Computed values

HISS+SOC run on Fr2VOF5 (I4mm), (100) surface, 9.5 Å film finished: VBM depth below vacuum = 9.40 eV
DFT (r2SCAN) run on SnAu₂InBi (P3m1) finished: cell parameter a = 4.616 Å, unit cell dimension c = 15.29 Å, mass per unit volume = 9.850 g/cm³, mean nearest-neighbour distance = 2.767 Å, mean Au–neighbor distance (5 nearest neighbors) = 2.768 Å
r2SCAN+rVV10 run on GeSi11 (R3), neutral H interstitial, 48-atom cell (remark: doubtful: the moment doesn't fit the electron count, so bands are partly filled on this k-mesh) finished: M_tot per cell = 0.592 Bohr magnetons, largest on-site spin moment = 0.030 Bohr magnetons
hybrid DFT (HSE06) run on PtAuGa₂ (P-3m1), Cu_Au defect, 1/9 substitution finished: ΔE_sub = 0.48 eV
DFT (PBEsol) run on SrMgPd (100) surface (Pnma), 11.3 Å thick film finished: surface formation energy = 0.93 J/m^2
DFT (PBEsol) run on InAl₂AsSb₂ (Imm2) finished: enthalpy of formation = -0.18 eV atom⁻¹
r2SCAN+rVV10 run on Ta₂RuNiSi₂ (R3m), neutral V_Si defect (4-fold site), pure-element reservoirs, 24-atom supercell finished: ΔEf = 4.63 eV
DFT (r2SCAN) run on TaRuRhGe (100) surface (I-4m2), 6.0 Å thick film finished: workfunction = 4.55 eV
r2SCAN+rVV10 run on NaBaGaF₆ (P312), Cd_Na defect, 1/6 substitution finished: M_tot per cell = 1 Bohr magnetons, largest on-site spin moment = 0.269 Bohr magnetons
DFT-LDA run on PdPS (001) surface (P2₁3), 11.6 Å thick film finished: conduction band minimum below the vacuum level = 5.33 eV
r2SCAN+rVV10 run on TiCu₂Al₄ (R3m) finished: electronic DOS in a window of about ±0.2 eV centered on the Fermi energy = 0.464 states/eV per atom
PET-OMAD-S+D3(BJ) (machine-learned potential) run on Sb₄Te₃ (C2/m), P_Te defect (site 2 of 3), 1/18 substitution finished: ΔE_sub = 0.59 eV
DFT (r2SCAN) run on MgAu₂Sn (110) surface (Fm-3m), 7.1 Å thick film (remark: doubtful) finished: electronic DOS in a window of about ±0.2 eV centered on the Fermi energy = 0.299 states/eV per atom
DFT (PBEsol) run on EuCoO₃ (001) surface (Pnma), 10.5 Å thick film finished: net magnetic moment μ = 1.39 μ_B/atom
PBEsol+DMFT run on HfCo₅ (F-43m), Cu_Co defect (16-fold site), 1/20 substitution finished: largest paramagnetic-state d-shell local moment at long times = 1.416 Bohr magnetons, highest instantaneous on-site magnetic moment of the d electrons = 1.787 Bohr magnetons
hybrid DFT (HSE06) run on Co₅In₂Ni (Cm) finished: net magnetic moment μ = 1.32 μ_B/atom
sX-LDA run on La2Hf3O9 (I23) finished: calculated largest energy gap near the Fermi level = 4.157 eV, calculated HOMO-LUMO energy gap ΔEHL = 4.157 eV
DFT (r2SCAN) run on MgLaRh₄ (F-43m), neutral V_Mg defect, 24-atom simulation cell finished: mean radial shift ⟨Δr⟩ of the defect's first neighbours (negative if inward) = 0.010 Å, max. displacement of host atoms = 0.356 Å
DFT (PBEsol) run on AuCu5 (Cmmm), (100) surface, 7.3 Å film (remark: doubtful: the k-mesh, or the interpolation on it, may be too coarse) finished: electronic DOS in a window of about ±0.2 eV centered on the Fermi energy = 0.430 states/eV per atom
vdW-DF2 run on ZrTiN (C2/m), neutral Nᵢ defect, 36-atom simulation cell finished: electronic DOS in a window of about ±0.4 eV centered on the Fermi energy = 0.654 states/eV per atom
DFT (r2SCAN) run on RbSb (001) surface (P2₁2₁2₁), 19.1 Å thick film finished: calculated E_gap = 0.97 eV; vs measured: bulk RbSb (P212121): band gap 0.88 eV
WC run on Cs3HSe2O8 (C2/m), P substituting for O (site 2 of 3), 12.5% P (remark: doubtful) finished: calculated largest energy gap near the Fermi level = 1.824 eV
hybrid DFT (HSE06) run on Mg₆IrZn (I4/mmm), Cd_Zn defect, 1/9 substitution finished: ΔE_sub = 0.15 eV
M08-SO run on orthorhombic SrSnO₃ (Pnma), S_O defect (5-fold site), 1/24 substitution finished: calculated largest energy gap near the Fermi level = 5.610 eV, calculated HOMO-LUMO energy gap ΔEHL = 5.610 eV; vs measured: undoped SrSnO3 (Pnma): optical gap 4.1 eV (roughly, an indirect gap, at an unstated temperature)